Calculated properties

compound; symmetry; system; theory; result; expt.
ScGaAl2N4; Cmmm, orthorhombic; -; DFT-PBEsol; "isotropic aggregate V_S 5.644 km s⁻¹; Debye temperature (elastic) 883.2 K"; -
D022 TaAl3; I4/mmm; -1.5% biaxial strain in the (100) plane, other dimensions held; DFT (r2SCAN); calculated energy gap 0.00 eV; unstrained TaAl3 (I4/mmm): band gap 0 eV (metallic, no gap)
CaNiGe; P4/nmm; -; DFT (r2SCAN); "phonon-induced electrical resistivity parallel to the basal plane at 300 K 29.22 micro-ohm cm; phonon-limited resistivity along the c axis at 300 K 69.70 micro-ohm cm; electron-phonon coupling constant λ 0.542; electronic mean free path ℓ at 300 K 4.064 nm"; -
Hf3NbRh2; P4/mmm, tetragonal; -; vdW-DF2; formation energy -0.60 eV atom⁻¹; -
purple plague (AuAl2); -; (111) plane strained biaxially by -1%; EAM (force field); volume per atom 20.2 Å³/atom; unstrained AuAl2 (Fm-3m): volume 18.00 Å³/atom (diffraction)
wurtzite CdS; P63mc; -1% uniaxial strain along [0001]; LC-ωPBE; calculated minimum vertical band gap 7.087 eV; unstrained CdS (hexagonal, P63mc): band gap 2.42 eV
AgNi2VS4; P-42m, tetragonal; +2.4% uniaxial deformation along [110]; DFT-PBEsol; magnetic moment per atom 0.19 Bohr magnetons per atom; -
Au2GeSb; R3m, rhombohedral; -; HISS+SOC; "N(E) within ~0.2 eV of E_F 0.392 states/eV per atom; average v_F 10.00 10⁵ m/s"; -